Calculated properties

1. sodium cobalt zirconium fluoride (NaCoZr₂F₁₁) in C2/m: PBE+U formation enthalpy -3.7 eV atom⁻¹
2. cubic perovskite lanthanum cobaltite, at 5 GPa: HSEsol (remark: doubtful) maximum atom-resolved spin moment 0.007 Bohr magnetons
3. intermetallic AuAgIn₃ in C2: DFT-r2SCAN computed energy band gap 0.0 eV
4. aluminum cobalt indium nitride (AlCo₆InN₂) in P4/mmm: DFT-PBEsol computed energy band gap 0.0 eV
5. lithium titanium tungsten oxide (Li₂TiWO₆) in R3: RPBE harmonic average of the effective mass of holes over crystal directions 1.936 m0
6. tantalum vanadium nitride (TaVN₂) in Amm2, -0.8% biaxial strain in the (001) plane: DFT-r2SCAN volume per atom 10 A^3/atom
7. NiCuAl2 in P4/mmm, +2.4% biaxial strain in the (001) plane: MACE-MPA-0 (machine-learned potential) elastic strain energy 3.917 meV/atom, mean biaxial stress (tension positive) 2.186 GPa
8. intermetallic Ni₂Al₅ in I4/mmm, +1.2% uniaxial strain along [110]: DFT (LDA) volume per atom 13 A^3/atom
9. molybdenum niobium sulfide (MoNbS₄) in P6̄m2, +2.4% biaxial strain in the (0001) plane: PBE+D3(BJ) cell length a 3.304 Å, c 11.90 Å, density ρ 4.680 g/cm^3, average nearest-neighbor distance ⟨dNN⟩ 2.452 Å, shortest S–neighbor distance in the first coordination shell 2.435 Å, longest S bond length in the first coordination shell 2.468 Å
10. aluminum arsenide, -1% biaxial strain in the (001) plane: GLLB-SC CBM effective mass 0.33 m0 [lab value: unstrained AlAs (zincblende, F-43m): electron mass = 0.35 m_e (X minimum)]
11. Si3Ge in P-4m2: DFT-r2SCAN volume per atom 21 A^3/atom
12. Rb₂FBr in P4/mbm, at 4 GPa: HSE06@PBE computed energy band gap 5.4 eV
13. orthorhombic germanium monosulfide, +1% biaxial strain in the (100) plane: rSCAN harmonic average of the effective mass of holes over crystal directions 0.502 m0 [lab value: unstrained GeS (orthorhombic layered, Pnma): hole mass = 2.44 m_e (along c, 77 K, ARPES)]
14. Ga3Al2P4As in Cm: GLLB-SC (remark: doubtful) CBM effective mass 0.37 m0
15. barium indium niobate in P4/mmm, +2% biaxial strain in the (001) plane: DFT-PBEsol computed energy band gap 0.2 eV
16. In₄Ga₃BN₈ in Pm: rev-vdW-DF2 computed energy band gap 0.3 eV
17. intermetallic Ti₄PdPt₃Sn₄ in P4̄3m, +4.5% shear strain between [110] and [001]: DFT-PBEsol computed lowest direct bandgap 0.600 eV
18. palladium nickel platinum oxide (PdNiPt₂O₆) in Cmmm: PBE+U maximum atom-resolved spin moment 1.800 Bohr magnetons
19. tin germanide (SnGe₃) in P6₃mc, +1% biaxial strain in the (0001) plane, other dimensions held: DFT-r2SCAN elastic strain energy 2.257 meV/atom, mean biaxial stress (tension positive) 1.376 GPa
20. CdInAlO4 in Imma: SCAN (remark: doubtful: it includes the strain energy of another functional's geometry) formation enthalpy -2.2 eV atom⁻¹
21. hafnium tungsten oxide (HfWO₅) in Pmn2₁: PET-OMat-S (machine-learned potential) lowest Γ-point phonon frequency excluding acoustic modes (imaginary reported as negative) -58.84 cm-1
22. zinc-blende AlP in F-43m, +0.8% uniaxial strain along [110]: DFT-PBEsol volume per atom 21 A^3/atom
23. InAlPSb in Pmm2: revPBE+D3(BJ) formation enthalpy -0.1 eV atom⁻¹
24. In₂PAs in Pm: DFT-PBE computed energy band gap 0.0 eV
25. barium zirconium titanium oxide (Ba₂ZrTiO₆) in P4/mmm, -1.6% biaxial strain in the (110) plane: DFT-PBE cell length a 5.816 Å, c 4.093 Å, density ρ 6.116 g/cm^3, average nearest-neighbor distance ⟨dNN⟩ 2.184 Å, shortest Zr–neighbor distance in the first coordination shell 2.047 Å, longest Zr bond length in the first coordination shell 2.142 Å
26. SbTe₄ in P4/mcc, -2.25% biaxial strain in the (001) plane: PET-OMat-S (machine-learned potential) elastic strain energy 9.956 meV/atom, mean biaxial stress (tension positive) -2.054 GPa
27. magnesium tin antimonide (MgSnSb₂) in R3m: PET-MAD-S 1.6 (machine-learned potential) formation enthalpy -0.2 eV atom⁻¹
28. Mg3CdCo2Te6 in Pm: DFT-PBE density ρ 4.649 g/cm^3, average nearest-neighbor distance ⟨dNN⟩ 2.695 Å, cell length a 7.715 Å, unit cell dimension b 4.464 Å, c 11.09 Å, conventional unit-cell parameter β 90.10 °
29. VSeTe, 2D sheet: PET-OMat-S (machine-learned potential) formation enthalpy -0.5 eV atom⁻¹
30. sodium lithium nickel oxide (NaLiNi₂O₄) in P2/m: MACE-MPA-0 (machine-learned potential) (remark: without LO-TO splitting) highest phonon wavenumber at q = 0 (without LO–TO splitting) 473 cm-1
31. potassium lanthanum ruthenium oxide (KLaRu₂O₆) in P4/mmm, -3% biaxial strain in the (100) plane, other dimensions held: SevenNet-l3i5 (machine-learned potential) elastic strain energy 29.14 meV/atom, mean biaxial stress (tension positive) -12.72 GPa
32. Ni in Fm-3m, at 4.5 GPa: MEAM (force field) H − H_hcp -21.17 meV/atom